DFT results

rev-vdW-DF2 run on SrSbSe2F (space group P4/nmm) finished: volume per atom = 24 Å^3/atom
r2SCAN run on RbClO4 (space group No. 12) finished: volume per atom = 16 Å^3/atom; vs observed: RbClO4 (Pnma): volume = 16.82 Å³/atom (diffraction)
r2SCAN run on CuLuS2 (space group No. 62) finished: volume per atom = 20 Å^3/atom; vs observed: volume = 20.06 Å³/atom (diffraction)
r2SCAN+rVV10 run on Hg2BiTlS4 (space group No. 13) finished: volume per atom = 26 Å^3/atom
r2SCAN+rVV10 run on Sr2IBrF2 (space group No. 99) finished: volume per atom = 24 Å^3/atom
PBE run on Cs2NaYF6 (space group Fm-3m) finished: volume per atom = 19 Å^3/atom
r2SCAN+U run on Mn2LiCl6 (space group No. 15) finished: volume per atom = 21 Å^3/atom
r2SCAN+rVV10 run on Cs2P4S11 (space group No. 5) finished: volume per atom = 26 Å^3/atom
r2SCAN run on Sn6AgPd2 (space group No. 71) finished: volume per atom = 24 Å^3/atom
r2SCAN+D4 run on C2H6OSe (space group No. 2) finished: volume per atom = 10 Å^3/atom; vs observed: volume = 10.06 Å³/atom (173 K, diffraction)
r2SCAN+U run on OsCrBa2O6 (space group No. 187) finished: volume per atom = 14 Å^3/atom
r2SCAN+rVV10 run on CdAgLiO2 (space group No. 12) finished: volume per atom = 13 Å^3/atom
r2SCAN run on FeCuPbS3 (space group No. 9) finished: volume per atom = 22 Å^3/atom
r2SCAN run on FeAgOF2 (space group No. 74) finished: volume per atom = 12 Å^3/atom
r2SCAN+U run on TlVCl3 (space group Pnma) finished: volume per atom = 26 Å^3/atom
r2SCAN+rVV10 run on OsRbCl6 (space group No. 129) finished: volume per atom = 29 Å^3/atom
r2SCAN run on Y4Mg3Pt2 (space group P2/m) finished: volume per atom = 25 Å^3/atom
r2SCAN+rVV10 run on NbTa2Br6Cl (space group No. 139) finished: volume per atom = 28 Å^3/atom
r2SCAN run on SrCrO4 (space group P6222) finished: volume per atom = 18 Å^3/atom; vs observed: SrCrO4 (P21/c): volume = 14.26 Å³/atom (diffraction)
r2SCAN+rVV10 run on B3PS6 (space group No. 146) finished: volume per atom = 25 Å^3/atom
r2SCAN+rVV10 run on Lu2O2Se (space group No. 164) finished: volume per atom = 16 Å^3/atom
r2SCAN run on SrCaSn (space group Pnma) finished: volume per atom = 35 Å^3/atom; vs observed: volume = 35.12 Å³/atom (diffraction)
r2SCAN+U run on Cr3Li4O8 (space group No. 5) finished: volume per atom = 9 Å^3/atom
r2SCAN run on MoVMnO6 (space group No. 7) finished: volume per atom = 10 Å^3/atom
PBE run on Co2Se3S15 (space group No. 146) finished: volume per atom = 28 Å^3/atom
r2SCAN run on LaRhIn5 (space group P4/mmm) finished: volume per atom = 24 Å^3/atom
r2SCAN run on V2MnLuO6 (space group No. 26) finished: volume per atom = 10 Å^3/atom
r2SCAN+U run on FeLa2O5 (space group No. 11) finished: volume per atom = 15 Å^3/atom
r2SCAN+rVV10 run on Zn3Ba2As2O2 (space group No. 139) finished: volume per atom = 19 Å^3/atom
r2SCAN+U run on Ni3K2Cs2F10 (space group No. 139) finished: volume per atom = 15 Å^3/atom
r2SCAN run on MnK2Br6 (space group No. 87) finished: volume per atom = 30 Å^3/atom
r2SCAN run on Ba2KBrO6 (space group No. 225) finished: volume per atom = 15 Å^3/atom